DFT results

crystal & space group & case & lab value & functional & result \\
\hline
ordered SnS0.25Se0.25Te0.5 & R3m, #160 & - & - & HSE06 & calculated minimum direct band gap 0.384 eV \\
V2O5 & P-1, #2 & - & V2O5 (Pmmn): smallest direct gap = 2.3 eV (powder, diffuse reflectance) & vdW-DF3-opt1 & calculated minimum direct band gap 1.873 eV \\
AlGaCdSSe3 & P1, #1 & (001) in-plane biaxial strain of +2%, no out-of-plane cell relaxation & - & HSE06 & calculated minimum direct band gap 2.789 eV; strain energy 4.843 meV/atom; mean in-plane stress σ∥ (positive = tensile) 1.464 GPa \\
Ga3In2BAs6 & Pmm2, #25 & - & - & r²SCAN+SOC & calculated minimum direct band gap 0.259 eV \\
Rb2YGaBr6 & R-3 & on the lattice of Rb2ScGaBr6 & - & HSE06 & calculated minimum direct band gap 3.981 eV \\
In2YKBr6 & R3, #146 & - & - & HISS+SOC & calculated minimum direct band gap 4.566 eV \\
Al6InN7 & R3m, #160 & uniaxial strain ε = +0.5% along [0001] & - & HSE12s & calculated minimum direct band gap 2.585 eV \\
ScB3N4 & P-43m & - & - & PBEsol & calculated minimum direct band gap 3.456 eV \\
tetradymite-type Bi2Se2Te & - & +1.5% (0001) biaxial strain & unstrained Bi2Se2Te (alloy, R-3m): band gap = 0.25 eV (ARPES at 10-80 K) & HSE06+D3(BJ) & calculated minimum direct band gap 0.989 eV; strain energy 3.385 meV/atom; mean in-plane stress σ∥ (positive = tensile) 1.233 GPa \\
SbAsO4 & I4_1md, #109 & in the unit cell of RuAsO4 & - & HISS & calculated minimum direct band gap 4.254 eV \\
Cu2BaSiS3Se & P1, #1 & - & - & AK13 & calculated minimum direct band gap 2.159 eV \\
In2O3 & C2/m, #12 & in the unit cell of Sc2O3 & unstrained In2O3 (bixbyite, Ia-3): band gap = 2.93 eV & HSE06 & calculated minimum direct band gap 2.946 eV \\
tetragonal zircon BiVO4 & I41/amd & +2.25% biaxial strain in the (001) plane & - & HISS & calculated minimum direct band gap 4.635 eV; strain energy 8.280 meV/atom; mean in-plane stress σ∥ (positive = tensile) 3.932 GPa \\
Pb3BaO4 & I4mm, #107 & uniaxial ε_[100] = +1.5%, ε⊥ = 0 & - & HSE06 & calculated minimum direct band gap 3.131 eV \\
ordered Na0.5Li0.5GaSe2 & I-4, #82 & - & - & LDA & calculated minimum direct band gap 2.006 eV \\
AlSc2N3 & P2_1/m, #11 & - & - & HSE06 & calculated minimum direct band gap 1.491 eV; harmonic mean of the directional hole effective masses 0.416 m0 \\